Compound	Symmetry	Case	Method	Remark	Result	expt.
ScTi2Al4	I4/mmm	neutral H interstitial, 28-atom cell, from the pure elements	r²SCAN	-	defect formation energy -0.5 eV	-
monoclinic HfO2	P21/c	Rh substituting for Hf, 1 in 8	r2SCAN+rVV10	-	calculated gap between filled and empty levels 0.544 eV	-
Mo1 O4 W1	P-6m2	V_O× center (next to 3 Mo), under +2% of biaxial strain in the (0001) plane, 24-atom cell, from the pure elements	LDA	doubtful: it includes the strain energy of another functional's geometry	defect formation energy 5.0 eV	-
Al2 Co3 Ga1 In1	C2/m	-	PBEsol	-	volume 14 Å³ per atom	-
CuAlSe2	P42/m	(101) surface, 16.7 Å film	PET-MAD-S 1.6 (machine-learned potential)	-	surface energy 0.4 J/m²	-
Au1 Co1 S2	P63/mmc	-	r²SCAN	-	energy of formation -0.5 eV per atom	-
Al5 Co2 Ti1	I4/mmm	-	PBEsol	-	volume 13 Å³ per atom	-
As1 In2 Sb1(100)	P4/nmm	11.3 Å film	mBEEF	-	density of states within about 0.2 eV of the Fermi level 0.414 states/eV per atom	-
Co3Sn2S2	R-3m	neutral S vacancy, 28-atom cell, from the pure elements	PBEsol	-	defect formation energy 2.6 eV	-
B1 Ca1 N1 Pd1	P4/nmm	Ba_Ca center, 1 in 16	HSE06	doubtful: it includes the strain energy of another functional's geometry	substitution energy 1.1 eV	-
Br3 Li1 Sn1	-	ultrathin sheet	HSE03	-	ionization potential 6.9 eV	-
Fe6 Ni4 Pd1 Pt1	P4mm	Cu_Ni center (site 3 of 4), 25% Cu	r²SCAN	-	density of states within about 0.4 eV of the Fermi level 0.633 states/eV per atom; spin polarisation near the Fermi level -55.29 %; net spin moment of the cell 20.08 μB; largest spin moment on one atom 3.006 μB	-
Co1 In1(10-11)	P6/mmm	10.4 Å film	r²SCAN	-	net moment 0.8 μB per atom	-
paramontroseite vanadium dioxide(100)	-	18.5 Å film	r2SCAN+rVV10	-	work function 6.0 eV	VO2 (P21/c): work function = 4.81 eV
Ba6S5Te	C2/m	neutral Ba vacancy (site 2 of 2), 36-atom cell	HSE06	-	calculated widest gap near the Fermi level 2.349 eV; calculated gap between filled and empty levels 0.018 eV; net spin moment of the cell 2 μB; largest spin moment on one atom 0.643 μB	-
Al4 Co3 Cu1(110)	P2/m	6.9 Å film	PBEsol	-	work function 4.6 eV	-
Al3 As3 In1 Sb1(11-20)	P3m1	8.3 Å film	HSE06	-	calculated band gap 2.0 eV	-
fluorite neptunium dioxide(110)	-	3.8 Å film	HSE06	-	ionization potential 4.6 eV	-
Ni3 P4 Ru1 Y2	P-4m2	S_P center (site 2 of 3), 1 in 16	r²SCAN	-	lattice constant a 3.991 Å; lattice constant c 9.149 Å; mean distance from the doped site to its 4 nearest neighbours 2.274 Å; change in volume per atom 0.363 %	-
RbBaHgBi	F-43m	(110) surface, 11.9 Å film	HSE03	-	electron affinity 2.0 eV	-
stannite-type copper cadmium tin sulfide	-	Ge_S center, 1 in 16	HSE06	doubtful: it includes the strain energy of another functional's geometry	substitution energy 3.1 eV	-
GeI2 (germanium diiodide)	P63mc	ultrathin sheet, 4 layers	HSE06	-	electron affinity 3.6 eV	-
Al2 Ca1 Hf5 N2	P1	close pair	PBEsol	-	density of states within about 0.4 eV of the Fermi level 0.555 states/eV per atom; interaction energy of the pair (negative for attraction) -0.035 eV	-
Ba1 O8 Rh4	R-3m	P_O center (site 1 of 2), 1 in 16	MS-PBEl	doubtful: it includes the strain energy of another functional's geometry	substitution energy 2.0 eV	-
Ge4 N3 P5	R3	-	WC	doubtful: it includes the strain energy of another functional's geometry	energy of formation 0.2 eV per atom	-
Al3 As1 Ga2 Sb4(010)	Cm	8.6 Å film	r²SCAN	-	ionization potential 5.1 eV	-
Au1 Fe1 Sb4(110)	P2/m	6.3 Å film	PBEsol	-	density of states within about 0.2 eV of the Fermi level 0.414 states/eV per atom	-
Al3 In2 P5	I-4m2	Sn_P center (next to 4 In), 1 in 25	LDA	doubtful	net spin moment of the cell 0.090 μB; largest spin moment on one atom 0.014 μB	-
LaS2 (lanthanum disulfide)	Pnma	(100) surface plane, 12.1 Å film	HISS	-	calculated smallest direct gap 2.170 eV	-
ZrGeO4	I41/amd	-	PBEsol	-	volume 12 Å³ per atom	ZrGeO4 (I41/a): volume = 10.41 Å³/atom (diffraction)
Mg1 S1 Se1 Zn1	Cm	Li_Zn center (site 1 of 3), 1 in 9	r2SCAN0	doubtful	net spin moment of the cell 1 μB	-
stishovite (SiO2)	P42/mnm	(100) surface, 8.4 Å film	HSE06	-	surface energy 1.2 J/m²	SiO2 (phase not stated): mean surface energy = 0.287 J/m²